Q: What does r2SCAN+rVV10 give for CdV2O5Cl2 [C2/m]?
A: The shear elastic modulus is 25 GPa and the elastic modulus is 65 GPa.

Task: estimate the PBE result for TmPt [Pm-3m] (remark: 4f moments left out).
Answer: net spin moment 0.00 μB per atom

Q: What does r2SCAN give for YbCuAs2 [P4/nmm]?
A: The density ρ is 8.68 g/cm3, the signed distance to the hull of all other phases (positive above) is -25 meV per atom, the crystal binding energy relative to isolated atoms is 3.70 eV per atom and the electronic density of states at the Fermi level N(EF) is 0.75 per eV per atom.

Q: What does r2SCAN give for Mn4Ni4SnAs3 [Pm]?
A: The E_form is -0.31 eV per atom.

Task: estimate the HSE06 result for dolomite CaMg(CO3)2 [R-3].
Answer: clamped-ion dielectric permittivity ε(∞) 2.57, frequency of the lowest Γ-point optical mode 159 cm^-1 and ω_max(Γ) with LO–TO splitting 1627 cm^-1

Q: What does r2SCAN give for Mg3Ru5PdSn3 [I-4m2]?
A: The calculated band gap is 0.00 eV.

Task: estimate the r2SCAN result for Cs2CuAuO2 [Fmmm].
Answer: mean atomic volume 25.7 Å^3/atom

Task: estimate the HSE06 result for Hf2IBr3 [Pmn21].
Answer: calculated band gap 1.17 eV

Q: What does r2SCAN give for W3MoSi8 [C222]?
A: The shear elastic modulus is 132.4 GPa and the elastic modulus is 334 GPa.

Experimentally, NpFe4P12 (Im-3) has a saturation moment per atom of 0.0794 μB (filled skutterudite, single crystal, along [100], 5 K, easy axis, below 1 T).
Q: What does r2SCAN give for filled skutterudite NpFe4P12?
A: The largest local moment is 3.19 Bohr magnetons, the μ0M is 0.15 T and the ferromagnetic stabilization energy relative to the lowest competing magnetic order is 20 meV per magnetic atom.

Q: What does r2SCAN give for Cs3LiF4 [C2/m]?
A: The calculated band gap is 6.64 eV.

Task: estimate the PBE result for MgAl2Ge2 [P-3m1].
Answer: mean atomic volume 20.1 Å^3/atom

Task: estimate the r2SCAN result for Mn4FeCo2 [P4/nmm].
Answer: electronic density of states at the Fermi level N(EF) 0.328 per eV per atom

Q: What does r2SCAN give for Ag2MgO3 [I-4m2]?
A: The density ρ is 5.83 g/cm3, the signed distance to the hull of all other phases (positive above) is 73 meV per atom, the crystal binding energy relative to isolated atoms is 3.68 eV per atom and the electronic density of states at the Fermi level N(EF) is 0.26 per eV per atom.

Q: What does r2SCAN give for InNb(PO4)2 [C2/m]?
A: The net spin moment is 0.00 μB per atom.

Q: What does r2SCAN+rVV10 give for TlAgCdSe2 [Pmc21]?
A: The incompressibility is 36 GPa.

Q: What does r2SCAN+rVV10 give for Fe2VS4 [Pc]?
A: The mean atomic volume is 16.7 Å^3/atom.

Task: estimate the r2SCAN result for Sr2CuMnO5 [P42/mmc].
Answer: density ρ 5.66 g/cm3, crystal binding energy relative to isolated atoms 5.06 eV per atom and electronic density of states at the Fermi level N(EF) 0.047 per eV per atom

Experimentally, FeI2 (P-3m1) has a density of 5.32 g/cm³ and a cohesive energy of 2.47 eV per atom (heats of formation).
Q: What does r2SCAN+rVV10 give for 1T-FeI2?
A: The density ρ is 5.44 g/cm3, the signed distance to the hull of all other phases (positive above) is 40 meV per atom and the crystal binding energy relative to isolated atoms is 2.92 eV per atom.

Q: What does r2SCAN+rVV10 give for Tl3TmTe6 [C2/m]?
A: The density ρ is 7.63 g/cm3, the signed distance to the hull of all other phases (positive above) is 44 meV per atom and the electronic density of states at the Fermi level N(EF) is 0.02 per eV per atom.

Measurements on BiSeI (Pnma) find a smallest direct gap of 1.39 eV (film, room-temperature photoluminescence peak).
Q: What does r2SCAN+rVV10 give for BiSeI [P3m1]?
A: The calculated minimum direct energy gap is 1.83 eV.

Task: estimate the PBE result for KBaBi [F-43m].
Answer: net spin moment 0.00 μB per atom

Task: estimate the HSE06 result for Pb2IBrF2 [P4mm].
Answer: calculated minimum direct energy gap 3.00 eV

As measured, Nd2O2S (P-3m1) has a density of 6.47 g/cm³ (X-ray).
Task: estimate the PBE result for Nd2O2S [P-3m1].
Answer: density ρ 6.21 g/cm3 and signed distance to the hull of all other phases (positive above) -112 meV per atom